First-principles data

formula  space group  case  measured  method  remark  result
monoclinic Hf₂N₂O  Cc  -  -  DFT-PBE  doubtful  electron effective mass m* 1.01 m_0
BaTiO3  C2221  +0.5% uniaxial strain along [001]  unstrained BaTiO3 (tetragonal, P4mm): band gap 3.2 eV  PBEsol0  -  theoretical electronic band gap 4.37 eV
α-zirconium  -  -  C33 164.8 GPa (single crystal, ultrasonic), C44 32 GPa (hcp, single crystal, 298 K)  DFT-PBEsol  -  single-crystal elastic constant C33 172.7 GPa; single-crystal elastic constant C44 22.69 GPa; directionally averaged bare plasma frequency 4.134 eV; ħω_p,ab 3.957 eV; c-axis unscreened plasma energy 4.467 eV; mean ρ0 × λ over crystal directions 12.67 10⁻¹⁶ Ω m²
zinc-blende ZnSe  F4̄3m  -  shear modulus 28.9 GPa (polycrystal, ultrasonic pulse-echo overlap), Young's modulus 69 GPa, C11 80.96 GPa (cubic, single crystal, 298 K, constant E), C12 50.2 GPa (cubic, single crystal, 298 K), C44 39.84 GPa (zinc blende)  revPBE+D3(BJ)  -  Voigt–Reuss–Hill shear modulus 26.68 GPa; isotropic Young's modulus in the Voigt–Reuss–Hill (VRH) scheme 70.51 GPa; single-crystal elastic constant C11 86.77 GPa; single-crystal elastic constant C12 55.29 GPa; single-crystal elastic constant C44 38.00 GPa